Task: estimate the PBE0@PBE result for a (110)-oriented film of BaTe (about 10 Å thick, with lead in place of the outermost barium).
Answer: theoretical smallest direct gap 2.002 eV

Task: estimate the HSE06@PBE result for a 2D sheet of trigonal GeBrI [P3m1] (2-layer stack).
Answer: theoretical smallest direct gap 2.982 eV

As measured, GeSe (Pnma) has a smallest direct gap of 1.52 eV (nanostructure, 4 layers, diffuse reflectance).
Task: estimate the HSE06@PBE result for a 2D sheet of α-GeSe [Pnma] (3-layer stack).
Answer: theoretical smallest direct gap 1.437 eV

Q: What does PBE+D3(BJ) give for In2SeS [P21/m]?
A: The theoretical smallest direct gap is 1.211 eV.

Q: What does DFT (r2SCAN) give for a rhombohedral LiMgH$_3$(11$\bar{2}$0) slab [R3c] (d$_{slab}$ = 9.9 Å)?
A: The theoretical smallest direct gap is 3.886 eV.

Task: estimate the rev-vdW-DF2 result for a sheet of WMoTe4 [Pmmn] (2 layers).
Answer: theoretical smallest direct gap 1.018 eV

Q: What does LAK give for a rhombohedral GeTe(11$\bar{2}$0) slab (d$_{slab}$ = 8.4 Å)?
A: The theoretical smallest direct gap is 0.901 eV.

When TaNO (P21/c) is measured, the smallest direct gap is 2.67 eV (powder, optical).
Task: estimate the HSE06@PBE result for β-TaNO [P2$_1$/c].
Answer: theoretical smallest direct gap 3.506 eV

Q: What does rev-vdW-DF2 give for a 2D sheet of rhombohedral GeSb$_2$Se$_2$Te$_2$ [R3m] (layer number N = 1)?
A: The theoretical smallest direct gap is 0.368 eV.

Task: estimate the PBE+D3(BJ) result for a 2D sheet of trigonal SnSSe [P3m1] (2-layer stack).
Answer: theoretical smallest direct gap 1.268 eV

Task: estimate the HSE06@PBE result for a monoclinic Li$_2$ZnGeO$_4$(010) slab [C2/m] (d$_{slab}$ = 7.3 Å).
Answer: theoretical smallest direct gap 4.084 eV

Task: estimate the HSE06@PBE result for a CuPt-ordered GaAlAs$_2$(11$\bar{2}$0) slab (d$_{slab}$ = 6.1 Å).
Answer: theoretical smallest direct gap 1.098 eV

Task: estimate the HSE06@PBE result for a 2D sheet of 2H-WTe$_2$ (4-layer stack) (remark: doubtful: the step to a band edge, which was taken from another method's bands, may not hold here).
Answer: theoretical smallest direct gap 1.470 eV

Q: What does DFT-PBEsol give for an orthorhombic LiBiI$_4$(110) slab [Imma] (d$_{slab}$ = 6.3 Å)?
A: The theoretical smallest direct gap is 1.882 eV.

As measured, bulk SnSe (orthorhombic layered Pmcn, Pnma) has a smallest direct gap of 1.05 eV (300 K, polarised white-light reflection/transmission).
Q: What does DFT-PBEsol give for a rock-salt SnSe(001) slab [Fm$\bar{3}$m] (d$_{slab}$ = 14.9 Å) (remark: doubtful: the gap is so narrow that the bands may be crossed or inverted)?
A: The theoretical smallest direct gap is 0.064 eV.

Q: What does HSE06@PBE give for a vacancy-ordered double perovskite Rb$_2$TeCl$_6$(111) slab [Fm$\bar{3}$m] (d$_{slab}$ = 12.2 Å)?
A: The theoretical smallest direct gap is 3.560 eV.

Measurements on bulk PdSeS (alloy, Pbca) find a band gap of 0.65 eV.
Q: What does hybrid DFT (HSE06) give for an orthorhombic PdSeS(100) slab [Pca2$_1$] (d$_{slab}$ = 11.5 Å)?
A: The theoretical smallest direct gap is 0.975 eV.

Q: What does HSE06@PBE give for a monoclinic HfZrO$_4$(010) slab [P2$_1$/m] (d$_{slab}$ = 5.4 Å)?
A: The theoretical smallest direct gap is 5.569 eV.

In experiments on YNbO4 (C2/c), the optical gap is 4.4 eV (at an unstated temperature, from Tauc plots of transmittance, on a single crystal).
Q: What does PBE0@PBE give for a monoclinic YNbO$_4$(100) slab [P2$_1$] (d$_{slab}$ = 10.4 Å)?
A: The theoretical smallest direct gap is 5.604 eV.

Q: What does HSE06@PBE give for a 2D sheet of monoclinic InAl$_2$GaSe$_6$ [Cm] (layer number N = 1)?
A: The theoretical smallest direct gap is 1.204 eV.

Q: What does MS2 give for trigonal TiSiC$_2$ [P3m1]?
A: The theoretical smallest direct gap is 1.293 eV.

Q: What does HSEsol give for a hexagonal NaNbSeS(11$\bar{2}$0) slab [P$\bar{6}$m2] (d$_{slab}$ = 8.5 Å)?
A: The theoretical smallest direct gap is 0.643 eV.

In the lab, bulk MgTe (β, wurtzite, P63mc) shows a band gap of 3.49 eV (direct).
Task: estimate the hybrid DFT (HSE06) result for a wurtzite MgTe(11$\bar{2}$0) slab [P6$_3$mc] (d$_{slab}$ = 9.2 Å).
Answer: theoretical smallest direct gap 3.501 eV

Q: What does HSE06@PBE give for a cubic NaLiSiH$_6$(110) slab [F$\bar{4}$3m] (d$_{slab}$ = 10.0 Å)?
A: The theoretical smallest direct gap is 2.876 eV.